compound; space group; experiment; functional; volume [Å³ per atom]
V2Mo3Si3; Fmm2; -; r2SCAN+rVV10; 14
monoclinic CuAuSe4; P21/m, #11; volume 21.67 Å³/atom (diffraction); DFT (r2SCAN); 23
rhombohedral Sc6Nb2C5; R-3m, #166; -; r2SCAN+rVV10; 15
TlAgBe2Te4; I-4; -; DFT (r2SCAN); 28
orthorhombic La3Ir2HgC2; Pmmm, #47; -; r2SCAN+rVV10; 21
orthorhombic AlSbO4 (aluminum antimonate); Pnc2, #30; -; hybrid DFT (HSE06); 10
hexagonal LaRhP; P-6m2, #187; -; DFT (PBEsol); 20
rhombohedral Pb2(CO3)(SeO3); R3, #146; -; r2SCAN+rVV10; 14
Sc2NbCrC3; Cmcm; -; r2SCAN+rVV10; 13
Na2RhH3; Immm; -; r2SCAN+rVV10; 11
cubic PdGaAl; F-43m, #216; -; DFT (r2SCAN); 17
hexagonal LiReIr4Zn2; P-6m2, #187; -; DFT (r2SCAN); 14